Calculated properties

Q: What does DFT (r2SCAN) give for the (010) surface of Ta3WMo2 (space group Amm2) (4.8 Å film)?
A: The computed energy gap is 0.00 eV.

Experiment gives bulk AuSn (B8_1, P63/mmc) a band gap of 0 eV (a metal, no gap).
Q: What does r2SCAN+D3(BJ)-ATM give for the (101̄0) surface of NiAs-type AuSn (15.3 Å thick film)?
A: The computed energy gap is 0.00 eV.

Task: estimate the PW91 result for WTiO₄ (space group Cm).
Answer: computed energy gap 0.00 eV

Q: What does HSE03 give for SrMgSnZrO₆ (space group I4̄)?
A: The computed energy gap is 4.66 eV.

As measured, InSe (P-6m2) has a band gap of 1.31 eV (4 K, near-band-edge photoluminescence peak).
Q: What does hybrid DFT (HSE06) give for ε-InSe (space group P-6m2)?
A: The computed energy gap is 1.05 eV.

Experimentally, Pd (phase not stated) has a band gap of 0 eV (a metal, no gap).
Task: estimate the optB86b-vdW result for hcp Pd (space group P63/mmc).
Answer: computed energy gap 0.00 eV

Task: estimate the PBE+rVV10L result for a sheet of Ti3SnS8 (space group P-3m1) (1 layer).
Answer: computed energy gap 0.00 eV

As measured, C (phase not stated) has a band gap of 5.47 eV (indirect).
Task: estimate the HSE06@PBE result for lonsdaleite (C) (space group P63/mmc).
Answer: computed energy gap 4.40 eV

Measurements on WSSe (R3m) find an optical gap of 1.77 eV (film, 1 layer, 295 K, micro-photoluminescence peak).
Q: What does MS2 give for an ultrathin sheet of WSSe (space group R3m) (4L) (remark: doubtful: so small a gap may close between the k-points)?
A: The computed energy gap is 0.02 eV.

Task: estimate the DFT (PBE) result for LiAgMgC₂O₆ (space group P1).
Answer: computed energy gap 2.50 eV

Task: estimate the DFT-LDA result for a sheet of In2Te5 (space group Cmc21) (2 layers).
Answer: computed energy gap 0.84 eV

Task: estimate the HSE06@PBE result for the (001) surface of LuNbO₄ (space group P2/c) (7.8 Å thick film).
Answer: computed energy gap 5.56 eV

Q: What does HSE06@PBE give for a sheet of InGaS2 (space group R3m) (2 layers)?
A: The computed energy gap is 2.25 eV.

Q: What does HSE06@PBE give for the (010) surface of Li3Al2GaO6 (space group C2/m) (4.3 Å film)?
A: The computed energy gap is 4.10 eV.

Q: What does r2SCAN+D3(BJ) give for the (100) surface of LiBeAs (space group P4/nmm) (7.5 Å thick film)?
A: The computed energy gap is 1.65 eV.

In the lab, ZnSnO3 (R-3) shows a band gap of 3.7 eV (powder, optical absorption).
Q: What does PBE+D3 give for ilmenite-type ZnSnO₃ (space group R3̄)?
A: The computed energy gap is 1.18 eV.